formula & space group & case & observed & method & remark & V/N [Å³/atom] \\
\hline
AlCoRu & I4mm & - & - & PET-OMat-S (machine-learned potential) & - & 12.8 \\
BiAlO3 & R-3 & -1.2% biaxial strain in the (0001) plane & - & PBE+D3(BJ) & - & 13.9 \\
columbite-type SnO2 & - & - & SnO2 (P42/mnm): volume 11.92 Å³/atom (diffraction) & r2SCAN & - & 11.9 \\
Li3Au & Fm-3m & - & volume 15.64 Å³/atom (diffraction) & PBEsol & doubtful & 15.0 \\
BiAuSbCl & R3m & at 1 GPa & - & LDA & - & 30.4 \\
SnMn3N & R-3m & +1.5% biaxial strain in the (0001) plane & - & PBE & - & 12.9 \\
GaTi6BSb & P-6 & - & - & MACE-MPA-0 (machine-learned potential) & - & 16.1 \\
Hf2S & P63/mmc & - & - & PET-OMat-S (machine-learned potential) & - & 19.5 \\
VZrHfN3 & Imm2 & - & - & PBEsol & - & 10.7 \\
Ga8Te2Se3S3 & P3m1 & - & - & PBE+D3(BJ) & - & 24.7 \\
MgTe & P6_3/mmc & - & MgTe (P63mc): volume 33.00 Å³/atom (diffraction) & LDA & - & 30.5 \\
fcc Rh & - & - & volume 13.75 Å³/atom (diffraction) & WC & - & 13.6 \\
ZnCdSe2 & P3m1 & - & - & PET-MAD-S 1.6 (machine-learned potential) & - & 25.7 \\
MgZn3O4 & P3m1 & -1% biaxial strain in the (0001) plane & - & rigid-ion Morse (force field) & - & 11.7 \\
SiGe & Cm & -1.2% uniaxial strain along [010] & - & PBEsol & - & 21.3 \\
NbRuPb2O6 & P4/mcc & - & - & PBE & - & 13.1 \\
Ga9In2YN12 & P1 & -1.5% biaxial strain in the (010) plane & - & PBE & - & 12.7 \\
Mo2NbNi & Fm-3m & - & - & PBE & - & 15.2 \\
Si2GeSn & R3m & - & - & PBE & - & 24.8 \\
ZrSiC2 & Cm & - & - & PBEsol & - & 13.1 \\
Ni2Ge & P6_3/mmc & - & - & MACE-MPA-0 (machine-learned potential) & - & 11.9 \\
Ni2GeSi & Pmn2_1 & - & - & PET-OMat-S (machine-learned potential) & - & 12.9 \\
B2 NiAl & Pm-3m & -2% uniaxial strain along [111] & unstrained NiAl (Pm-3m): volume 11.96 Å³/atom (diffraction) & PBE & - & 12.0 \\
Er2EuS4 & Pnma & - & - & PBE+U & - & 24.1 \\
Ni2FeSe4 & Fd-3m & - & - & PBEsol & - & 16.7 \\
SnTiO2Se & Pmm2 & - & - & LDA & doubtful & 16.3 \\
KYS2 & R-3m & - & volume 25.54 Å³/atom (293 K, diffraction) & PBE & - & 26.0 \\
SiGe7 & Amm2 & +1% uniaxial strain along [010] & - & PBE & - & 23.6 \\
Zn4SSe3 & P-6m2 & - & - & PBEsol & - & 21.9 \\
Ge2SbInTe5 & P3m1 & P3m1 order with 40% unlike pairs & - & rVV10 & - & 31.1 \\
SmPd2Ga2 & I4/mmm & -0.8% uniaxial strain along [100] & unstrained SmPd2Ga2 (I4/mmm): volume 18.52 Å³/atom (298 K, diffraction) & MACE-MPA-0 (machine-learned potential) & - & 19.2 \\
TiZrPb2O6 & I4mm & +0.8% uniaxial strain along [001] & - & PBEsol & - & 13.4 \\